Computed values

We ran LAK on A15 SnNb3 (Pm-3n) and found that its average volume per atom is 20 Å³/atom. As measured, it has a volume of 18.49 Å³/atom (diffraction).

We ran DFT (PBE) on VHfLi2 (Pmmm) and found that its average volume per atom is 17 Å³/atom.

When tetragonal WSi2 is calculated with DFT-LDA, the average volume per atom is 13 Å³/atom. Measurements on it find a volume of 13.48 Å³/atom (diffraction).

We ran DFT (PBE) on Ta2NbVC4 (P-6m2) (2 + 2 superlattice) and found that its average volume per atom is 11 Å³/atom.

We ran MACE-MPA-0+D3(BJ) (machine-learned potential) on CaBrCl (P21212) (2 + 2 superlattice) and found that its average volume per atom is 30 Å³/atom.

We ran PET-OMAD-S (machine-learned potential) on LiLaCdSbAs (Pmmm) (1 + 1 superlattice) and found that its average volume per atom is 23 Å³/atom.

We ran DFT (PBE) on Ta2LaCeSeS (P4mm) (1 + 1 superlattice) and found that its average volume per atom is 25 Å³/atom.

We ran GFN1-xTB (tight binding) on In2PAs (P-4m2) and found that its average volume per atom is 27 Å³/atom.

We ran MACE-MPA-0 (machine-learned potential) on TaYSi2 (Pmc21) and found that its average volume per atom is 18 Å³/atom.

We ran MACE-MPA-0 (machine-learned potential) on PdNiPt2Si4 (Pm) (2 + 2 superlattice) and found that its average volume per atom is 14 Å³/atom.

When InGaAlAs3 (Pc) (2 + 2 superlattice) is calculated with PET-OMat-S (machine-learned potential), the average volume per atom is 26 Å³/atom.

When SnAg4Li2Ge (P4/nmm) (2 + 2 superlattice) is calculated with DFT (PBEsol), the average volume per atom is 17 Å³/atom.

When 3R-MoSe2 is calculated with GFN1-xTB (tight binding) (remark: doubtful: it relaxed to a cell whose proportions differ from the given one's by over 8%), the average volume per atom is 20 Å³/atom.

When NaLiZn3Te4 (P-43m) (1 + 1 superlattice) is calculated with PET-OMAD-S (machine-learned potential), the average volume per atom is 28 Å³/atom.

When ordered HgSe0.5S0.5 (P3m1) is calculated with Stillinger-Weber (force field), the average volume per atom is 27 Å³/atom.

When Ta2CuAgS4 (P3m1) (2 + 2 superlattice) is calculated with MACE-MPA-0 (machine-learned potential), the average volume per atom is 18 Å³/atom.